DFT results

SCAN gives chalcopyrite MgSiP2 (space group I-42d) a lattice constant a of 5.701 Å and a lattice constant c of 10.188 Å. Experimentally, it has a = 5.72, c = 10.11 Å.
DFT-r2SCAN predicts that fluorite-type strontium fluoride has a static dielectric constant of 6.6. In experiments on SrF2 (Fm-3m), the static permittivity is 6.5 (fluorite, 298 K).
AM05 predicts that Cs₂HgSe₂ (space group Pbam, no. 55) has a volume of 42.3 Å³/atom. Experiment gives it a volume of 39.83 Å³/atom (100 K, diffraction).
r2SCAN+rVV10 gives PbBi₂S₄ (space group Pnma, no. 62) a formation energy of -0.52 eV/atom.
optB88-vdW predicts that Cu3Au-type ScPt₃ has a formation energy of -1.09 eV/atom. As measured, ScPt3 (Pm-3m) has a formation enthalpy of -380 kJ/mol.
r2SCAN+D4 predicts that Th3N4 (space group R-3m) has a formation energy of -1.90 eV/atom. Experimentally, it has a formation enthalpy of -1290 kJ/mol (298 K).
RPA gives fluorite cadmium fluoride (space group Fm-3m, no. 225) (structure relaxed at the r²SCAN level) a formation energy of -2.37 eV/atom. In experiments on it, the formation enthalpy is -700 kJ/mol (298 K, thermochemical tables).
r2SCAN+D3 gives CaPtO₃ (space group Cmcm, no. 63) an elastic constant C33 of 344 GPa, an elastic constant C44 of 75.0 GPa and an elastic constant C66 of 98.8 GPa.